Simulation summary

Cr$_2$Ga in No. 139 / SevenNet-l3i5 (machine-learned potential) / formation energy per atom: -0.09 eV per atom
Li$_2$SiWO$_6$ in No. 83 / DFT-PBEsol (remark: without LO-TO splitting) / highest-frequency Γ mode without LO–TO splitting: 932 1/cm
ordered WS$_{1.25}$Se$_{0.75}$ in No. 156, (0001) biaxial strain, ε = -2% / DFT-PBE / electron band mass: 0.47 m_0
PtSiCSn in No. 160, at 4 GPa / rev-vdW-DF2 (remark: without LO-TO splitting) / highest-frequency Γ mode without LO–TO splitting: 777 1/cm
Heusler Co$_2$MnGa, at 4 GPa / DFT-PBE / magnetization M: 1.02 Bohr magnetons per atom [experimental value: Co2MnGa (Fm-3m) at ambient pressure: saturation moment per atom = 1.035 μB (5 K, magnetometry)]
Ga2TeSe, sheet, -0.5% biaxial strain in its plane / DFT-HSE06 (remark: doubtful) / E$_{vac}$ − E$_{CBM}$: 3.98 eV
InGa$_2$P$_3$ in No. 146, at 1.5 GPa / DFT-PBE / direction-averaged hole mass m$_h$ (harmonic mean): 0.217 m_0
cubic zirconia, at 6 GPa / DFT (LDA) / theoretical lowest direct bandgap: 3.805 eV [experimental value: ZrO2 (monoclinic, P21/c) at ambient pressure: smallest direct gap = 5.3 eV (electron energy loss spectroscopy)]
Mg2WGeO6 in R3 / DFT-PBEsol (remark: doubtful) / electron band mass: 4.21 m_0
ordered Pt$_2$Ge$_{0.5}$Si$_{0.5}$ in No. 187 / DFT-r2SCAN (remark: doubtful: it includes the strain energy of another functional's geometry) / formation energy per atom: -0.31 eV per atom
spinel MnRh$_2$O$_4$ / DFT-PBEsol / largest on-site spin moment: 4.161 Bohr magnetons
As$_3$N$_5$ in No. 44 / HSE06@PBE / theoretical E$_g$: 2.44 eV
ordered In$_{0.5}$Al$_{0.5}$N in No. 187 / DFT-r2SCAN / theoretical lowest direct bandgap: 1.789 eV [experimental value: In0.5Al0.5N (alloy, wurtzite, P63mc): optical gap = 2.56 eV (film, sputtered on sapphire, degenerate n-type 10^20-10^21 cm-3, Burstein-Moss shifted)]
CrB-type CuZr, (100) biaxial strain, ε = +1.5% / DFT-r2SCAN / density of states N(E) averaged over approximately E$_F$ ± 0.2 eV: 0.899 states/eV per atom / mean Fermi velocity ⟨v$_F$⟩: 2.518 10⁵ m/s / strain-induced change in total energy: 4.087 meV per atom / mean in-plane normal stress in the tension-positive convention: 2.779 GPa
Fe$_2$PtNi$_2$ in No. 8 / MACE-MPA-0 (machine-learned potential) / formation energy per atom: -0.07 eV per atom
ordered W$_{0.5}$Mo$_{0.5}$Si$_2$ in No. 65 / DFT (LDA) / maximum distance from W to its first-shell neighbors: 2.605 Å
MoReS$_4$ in No. 187 / PBE+D3(BJ) / calculated density: 6.704 g cm⁻³ / nearest-neighbor distance averaged over all atoms: 2.398 Å / a: 3.136 Å / lattice parameter c: 11.94 Å / ⟨d⟩ from the S site to its 3 NNs: 2.398 Å
ZrPtSe$_4$ in No. 10, at 6 GPa / PBE+D3(BJ) / cell volume per atom: 19.8 A^3/atom
Cd3CSe in Pmmm / DFT-PBE / density of states N(E) averaged over approximately E$_F$ ± 0.2 eV: 0.113 states/eV per atom
niobium carbide in No. 187 / PW91 / density of states N(E) averaged over approximately E$_F$ ± 0.2 eV: 0.796 states/eV per atom
ordered Hf$_{0.5}$Zr$_{0.5}$S$_2$ in No. 164, (0001) biaxial strain, ε = +0.8% / GW (G₀W₀@PBE) / theoretical lowest direct bandgap: 2.348 eV
TiSiC$_2$ in No. 186 / SevenNet-l3i5+D3(BJ) (machine-learned potential) / Voigt–Reuss–Hill shear modulus: 53.88 GPa / E$_{VRH}$: 145.8 GPa / second-order elastic constant C$_{11}$: 271.3 GPa / second-order elastic constant C$_{12}$: 115.0 GPa / second-order elastic constant C$_{13}$: 113.6 GPa / second-order elastic constant C$_{33}$: 262.9 GPa
TaRuCuCo in Pmmm, at 7.5 GPa / DFT-PBE / density of states N(E) averaged over approximately E$_F$ ± 0.2 eV: 0.769 states/eV per atom / mean Fermi velocity ⟨v$_F$⟩: 2.544 10⁵ m/s / spin polarization around the Fermi energy: -58.22 % / largest on-site spin moment: 0.569 Bohr magnetons
Ba$_2$TiSnO$_6$ in No. 123, (100) biaxial strain, ε = -1% / DFT-PBEsol / lattice parameter c: 4.027 Å / calculated density: 6.797 g cm⁻³ / nearest-neighbor distance averaged over all atoms: 2.151 Å / min. O–1NN distance: 1.960 Å / maximum distance from O to its first-shell neighbors: 2.077 Å / perpendicular strain ε$_⊥$ along the (100) normal: 0.618 %